First-principles data

Crystal	Symmetry	Method	Remark	Elastic bulk modulus [GPa]	lab value
Fe2P-type GePt2	P-62m, No. 189	r2SCAN	-	190	-
Ba2YTaO6	Fm-3m	r2SCAN	-	151	bulk modulus 157 GPa (powder, synchrotron X-ray diffraction in a diamond anvil cell)
Sn2GeF8	C2/m	r²SCAN+rVV10	-	21	-
PbSnTe2	P4/mmm, No. 123	r²SCAN+rVV10	-	46	-
BEuPt4	P6/mmm, No. 191	r2SCAN	In frozen waves, with the same functional and other k-points, the mode nearest to the one at 688i cm⁻¹ lies at 30, so that frequency is doubtful	182	-
Au2Sn2Sr	P4/nmm, No. 129	r2SCAN	-	68	-
Bi2SrZn	I4/mmm, No. 139	r²SCAN+rVV10	-	37	-
BaPd2Sb2	I4/mmm	r²SCAN+rVV10	-	76	-